| Formula | Space group | Case | Functional | Remark | net spin moment [μB/atom] | measured |
|---|---|---|---|---|---|---|
| tetragonal Ga₂CuIr₂FeTi₂ | P-4m2, no. 115 | - | PBEsol | - | 0.12 | - |
| orthorhombic NdGeSi | Cmcm, no. 63 | - | HISS | - | 1.04 | - |
| tetragonal intermetallic Ir₃Co₂ | I4/mmm, no. 139 | - | PBEsol | doubtful: two programs disagree under PBEsol | 0.40 | - |
| UAuP2 | I4/mmm | - | OFR2 | doubtful | 0.33 | - |
| tetragonal intermetallic Fe₂Ru₄InGa | P4/mmm, no. 123 | - | r2SCAN | - | 0.86 | - |
| triclinic nickel tantalum chloride (NiTa₂Cl₁₂) | P-1, no. 2 | - | PBEsol | - | 0.13 | - |
| Sr2Ag2MnO2Se2 | I4/mmm | - | LDA | - | 0.48 | - |
| hexagonal intermetallic Co₅Al | P-62m, no. 189 | external pressure of 8 GPa | PBEsol | - | 1.07 | - |
| tetragonal intermetallic Mn₄Fe₃Ni | I4/mmm, no. 139 | - | r2SCAN | - | 1.75 | - |
| orthorhombic MnAsSiO | Pmma, no. 51 | - | HSE06 | not the ground state | 1.11 | - |
| cubic intermetallic TaCo₄Cu | F-43m, no. 216 | - | LDA | doubtful | 0.20 | - |
| L12 InNi₃ | - | - | HSE06 | - | 0.35 | - |
| W2FeB2 | P4/mbm | - | LAK | - | 0.51 | - |
| VSe | Cmcm | +3% uniaxial strain along [010] | r2SCAN | - | 0.00 | - |
| trigonal VMo₂S₄Se₂ | P3m1, no. 156 | - | optB88-vdW | - | 0.10 | - |
| Y2TiLi6 | P6/mmm | - | PBEsol | doubtful | 0.23 | - |
| tetragonal iron boride (Fe₂B) | I4/mcm, no. 140 | spin spiral with a rotation angle of 120° | LDA | - | 0.00 | Fe2B (I4/mcm): saturation moment per atom = 1.27 μB (0 K, absolute saturation) |
| hexagonal Mo₂NbSe₄Te₂ | P-6m2, no. 187 | -0.8% uniaxial strain parallel to [11-20] | TM | - | 0.08 | - |
| orthorhombic manganese hafnium molybdenum oxide (Mn₂HfMoO₈) | Cmmm, no. 65 | - | HSE12s | - | 0.67 | - |
| cubic plutonium bismuth nitride (Pu₄BiN₃) | Pm-3m, no. 221 | - | PBEsol | - | 2.49 | - |
| cubic intermetallic TiCoCu₄ | F-43m, no. 216 | - | PBEsol | - | 0.05 | - |
| tetragonal zinc manganese silicide (ZnMnSi) | P4/nmm, no. 129 | - | MS2 | not the ground state | 0.67 | - |
| monoclinic cerium arsenide (CeAs₅) | P2₁/m, no. 11 | - | r2SCAN | - | 0.14 | - |
| Ca2CrSbO6 | C2/m | - | r2SCAN | - | 0.30 | Ca2CrSbO6 (P21/c): saturation moment per atom = 0.236 μB (powder, 5 K, magnetometry) |
| Co3Ni3Cu2 | Pmn21 | +2.25% shear strain between [010] and [100] | BEEF-vdW | - | 0.82 | - |
| cubic intermetallic Mn₂CoZn | F-43m, no. 216 | - | r2SCAN | not the ground state | 2.08 | - |
| trigonal intermetallic Ru₄IrCo | P3m1, no. 156 | - | LDA | - | 0.21 | - |
| rhombohedral nickel molybdenum fluoride (NiMoF₆) | R-3, no. 148 | +1.2% uniaxial strain parallel to [0001] | LDA+U | - | 0.00 | - |
| MnPd4Pt | C2/m | +3% biaxial strain in the (001) plane | r2SCAN | - | 0.00 | - |
| rhombohedral iron indium silicide (Fe₆InSi) | R-3m, no. 166 | FM spin arrangement | LDA | - | 1.22 | - |
| Cs2NiF5 | P4/mmm | - | PBEsol | - | 0.00 | - |
| Mn2AgAl3 | P4/mmm | -1.5% uniaxial strain along [001] | r2SCAN | - | 0.97 | - |